Simulation summary

According to r2SCAN + SOC, tetragonal NaCa2C3H [P4/mbm] has a valence-band spin-splitting energy of 0.00 meV, a k-linear spin-splitting coefficient of the valence band of 0.00 eV Å, a conduction band spin-splitting energy of 0.00 meV and a linear spin-splitting coefficient of the conduction band of 0.00 eV Å.
At the DFT (r2SCAN) level, Fe6Ge2Si [P-62m] shows a width of the energy range where the principal components of Re ε differ in sign of 0.00 eV and an average interband ε₂ between 800 and 2500 nm of 41.
At the DFT (r2SCAN) level, rhombohedral Sr2Zn17 [R-3m] shows an optical dielectric constant (real part, 633 nm) of -13 and an imaginary part of the dielectric function at 633 nm of 33.
At the DFT (r2SCAN) level, rhombohedral Cs4KLiGa2F12 [R-3m] shows a me* of 0.50 m₀.
According to DFT (r2SCAN), tetragonal LaCuAlGe2 [I-4m2] has an absorption cross section per unit volume of a small sphere in water from 400 to 700 nm of 13 μm²/μm³ and an absorption cross section per unit volume of a small sphere in water from 700 to 1350 nm of 5.2 μm²/μm³.
According to DFT (r2SCAN), anti-NiAs-type NbN (remark: metallic, and in good metals electrons carry most of the heat) has an electronic thermal conductivity κe at 300 K estimated using the Wiedemann-Franz law of 41 W/m·K, a Pugh's ductility index (B/G) of 1.57, a longitudinal sound velocity vL of 8.61 km s⁻¹, a shear wave velocity of 5.06 km s⁻¹, a vm of 5.61 km s⁻¹, a Debye temperature of 758 K and a κph,min of 2.2 W/m·K. Experimentally, NbN (hexagonal epsilon-NbN, P63/mmc) has a longitudinal speed of sound of 8.77 km/s (ceramic, 300 K, ultrasonic interferometry), a transverse speed of sound of 4.91 km/s (ceramic, 300 K, ultrasonic interferometry) and a Debye temperature of 738 K (ceramic, 300 K, from elastic constants, ultrasonic interferometry).
According to r2SCAN+U, orthorhombic Li3VF6 has a m*_DOS (electrons) of 12 m₀, an effective density of states in the conduction band at 300 K of 1.1e+21 cm^-3, an energy separation to the next conduction band of the same spin of 0.00 eV, a separation between Ec↑ and Ec↓ of 1.24 eV, a mh* (DOS) of 21 m₀ and a Nv at 300 K of 2.5e+21 cm^-3.
At the DFT (r2SCAN) level, RhPt2Au [R-3m] shows a mean atomic volume of 15.6 A^3/atom.
At the r2SCAN+rVV10 level, C12H8CuN6O7 [C2/c] shows an E(VB) − E(VB−1) in the spin channel of the valence-band maximum of 0.00 eV and an E_VBM − E_VBM(opposite spin) of 0.22 eV.
At the DFT (r2SCAN) level, rhombohedral Hf6InN [R-3] shows an absorption cross section per unit volume of a small sphere in water from 400 to 700 nm of 15 μm²/μm³ and an absorption cross section per unit volume of a small sphere in water from 700 to 1350 nm of 5.0 μm²/μm³.
According to r2SCAN+U+rVV10 shifted to the HSE06 gap, tetragonal Tl5CoCl8 [I-4m2] has an ordinary-ray index of refraction at a wavelength of 589 nm of 1.91 and a n (E ∥ c, λ = 589 nm) of 1.97.
At the r2SCAN shifted to the HSE06 gap level, rhombohedral FrBiO3 [R-3] shows a calculated onset energy in excess of the band gap Eg of 0.32 eV, an E_onset (direct absorption, α = 10/μm) of 3.03 eV, a direct optical absorption coefficient α at λ = 589 nm of 0.00 per μm and a maximum theoretical PV efficiency for a 0.5-micrometer-thick absorber (direct absorption only) of 9.3 %.
At the DFT (r2SCAN) level, monoclinic PtCu6Au3 [P21/m] shows a N(EF) including spin-orbit coupling of 0.30 per eV per atom.
According to r2SCAN+U, trigonal RbKUCl6 [P-31c] has a magnitude of the spin contribution to the uranium magnetic moment in the presence of SOC of 1.77 Bohr magnetons and a net spin magnetisation including spin-orbit coupling of 1.90 μB per formula unit.
According to DFT (r2SCAN), CsAmW2O8 [C2/c] has an onset of opposite-spin states below the top of the valence band of 1.82 eV and an onset of opposite-spin states above the bottom of the conduction band of 1.65 eV.
At the r2SCAN+rVV10 level, La6PtP2S3 [C2/m] shows a Drude plasma frequency of 2.28 eV, a square root of the mean-square Fermi velocity of 3.06 ×10⁵ m/s, a ρ0λ product of 32.5 ×10⁻¹⁶ Ω m², a lowest plasma frequency ωp of 1.73 eV, a Drude plasma energy (maximum over directions) of 2.70 eV and a ρλ along the most favorable axis of 25.3 ×10⁻¹⁶ Ω m².
At the hybrid DFT (HSE06) level, monoclinic KMgInCl4 [P21/m] shows a calculated smallest valence-to-conduction band separation at the same k-point of 4.86 eV and a bandgap calculated with spin–orbit coupling (SOC) of 4.62 eV.
According to r2SCAN+rVV10, monoclinic C8H10N8O2 [P21/c] has a N 2p orbital occupancy per atom of 3.2 and an occupied N 2p band center relative to the valence band maximum of -4.60 eV.
At the r2SCAN shifted to the HSE06 gap level, Ba3Ga2N4 [C2/c] shows a principal refractive index at 589 nm (axis inclined 34° to c) of 2.63, a nb(589 nm) of 2.72 and a real part of the refractive index at 589 nm with the electric field 31° off the a axis of 2.77.
According to DFT (r2SCAN), tetragonal Sr2ScAu3Sn4 [P-4m2] has an imaginary dielectric function ε2 (interband only) at 3 eV of 13 and an imaginary dielectric function ε2 (interband only) at 5 eV of 5.5.
According to r2SCAN+rVV10, triclinic C12H14ClN5O2S [P-1] has an energy above the convex hull of 296 meV atom⁻¹, an E_coh of 4.67 eV atom⁻¹ and a crystal density of 1.55 g/cm^3.
According to hybrid DFT (HSE06), cubic RuIrGaGe [F-43m] has a bandgap calculated with spin–orbit coupling (SOC) of 0.00 eV.
At the DFT (r2SCAN) level, hexagonal BaRhO3 [P63/mmc] shows a first-neighbor distance r(Rh–O) of 2.00 Å and a first-neighbor distance r(Ba–O) of 2.88 Å.
At the r2SCAN shifted to the HSE06 gap level, BaBe2(BO3)2 [C2/c] shows a refractive index n (λ → ∞) of 1.67, a clamped-ion dielectric permittivity ε(∞) of 2.79, a refractive index at 589 nm of 1.68, a birefringence Δn at long wavelengths of 0.051, a birefringence (λ = 589 nm) of 0.053 and an Abbe number Vd of 77.
At the DFT (r2SCAN) level, orthorhombic Ag14InAl [Amm2] shows a maximum ρλ over the transport axes of 12.8 ×10⁻¹⁶ Ω m².
According to r2SCAN+rVV10, tetragonal Sr4Bi2N [I4/mmm] has a Drude plasma frequency of 2.11 eV, a square root of the mean-square Fermi velocity of 3.36 ×10⁵ m/s, a ρ0λ product of 38.4 ×10⁻¹⁶ Ω m², a lowest plasma frequency ωp of 1.69 eV, a Drude plasma energy (maximum over directions) of 2.29 eV and a ρλ along the most favorable axis of 32.8 ×10⁻¹⁶ Ω m².
According to DFT (r2SCAN), tetragonal Pd5PbSb [P4/mmm] has an average Pd Bader charge of -0.24 e, an average Pb Bader charge of 0.59 e and an average Sb Bader charge of 0.61 e.
At the DFT (r2SCAN) level, ThV2O7·2H2O [P-1] shows a mean atomic volume of 11.8 A^3/atom. Experiment gives it a volume of 11.82 Å³/atom (296 K, diffraction).
According to DFT (r2SCAN), cubic Pb2Cm2O7 [Fd-3m] has a formation energy per atom of -2.20 eV atom⁻¹.
At the DFT (r2SCAN) level, tetragonal FeIr4Ga3 [P4/mmm] shows a Ga 4p orbital occupancy per atom of 2.3 and a centre of gravity of the occupied Ga 4p states with respect to the Fermi energy of -5.62 eV.
According to DFT (r2SCAN), tetragonal MgPd2CuH [P4/mmm] has a first-neighbor distance r(Cu–H) of 1.83 Å, a first-neighbor distance r(Pd–H) of 2.02 Å and a first-neighbor distance r(Mg–Pd) of 2.72 Å.
According to r2SCAN+U, monoclinic Pu4PI5 [C2/m] has a mean atomic volume of 36.7 A^3/atom.